Simulation summary

With Boltzmann equation in r2SCAN+rVV10, we obtain for ordered Ga0.5Al0.5Sb (I-42d) a fractional contribution of intermode tunnelling to κ_ph at T = 300 K from the phonon Boltzmann equation in r2SCAN of 0.38 %, an anisotropy factor κ_lat(max)/κ_lat(min) at T = 300 K from the BTE with the r2SCAN meta-GGA of 1.06, a lattice thermal conductivity along the least conductive direction at 300 K (BTE, r2SCAN) of 40.04 W/(m·K), an average phonon linewidth-to-frequency ratio at 300 K from the Boltzmann transport equation with r2SCAN of 0.43 % and an average κ_lat (r2SCAN+vdW, 300 K) of 41.7 W/(m·K).

With Boltzmann equation in r2SCAN, we obtain for hexagonal alpha-Al2S3 a fractional contribution of intermode tunnelling to κ_ph at T = 300 K from the phonon Boltzmann equation in r2SCAN of 3.58 %, an anisotropy factor κ_lat(max)/κ_lat(min) at T = 300 K from the BTE with the r2SCAN meta-GGA of 1.19, a lattice thermal conductivity along the least conductive direction at 300 K (BTE, r2SCAN) of 6.87 W/(m·K), an average phonon linewidth-to-frequency ratio at 300 K from the Boltzmann transport equation with r2SCAN of 0.83 % and a κ_l,avg at T = 300 K (r²SCAN) of 7.7 W/(m·K).

With Boltzmann equation in r2SCAN, we obtain for GaMgON (Pca21) a fractional contribution of intermode tunnelling to κ_ph at T = 300 K from the phonon Boltzmann equation in r2SCAN of 0.48 %, an anisotropy factor κ_lat(max)/κ_lat(min) at T = 300 K from the BTE with the r2SCAN meta-GGA of 1.58, a lattice thermal conductivity along the least conductive direction at 300 K (BTE, r2SCAN) of 41.44 W/(m·K), an average phonon linewidth-to-frequency ratio at 300 K from the Boltzmann transport equation with r2SCAN of 0.42 %, a directionally averaged lattice thermal conductivity κ_L at 300 K from the r2SCAN phonon BTE of 54.06 W/(m·K) and an isotropically averaged lattice contribution to the thermal conductivity for a crystallite size of 20 nm at 300 K (DFT, r2SCAN) of 10.6 W/(m·K).

With Boltzmann equation in r2SCAN+rVV10, we obtain for Bi2SeS2 (Pnma) a fractional contribution of intermode tunnelling to κ_ph at T = 300 K from the phonon Boltzmann equation in r2SCAN of 14.90 %, an average phonon linewidth-to-frequency ratio at 300 K from the Boltzmann transport equation with r2SCAN of 3.82 % and a directionally averaged lattice thermal conductivity κ_L at 300 K from the r2SCAN phonon BTE of 1.23 W/(m·K). Experiment gives it a thermal conductivity of 0.87 W/(m K) (polycrystal, 99% dense, 295 K, less the electrons' part, laser flash).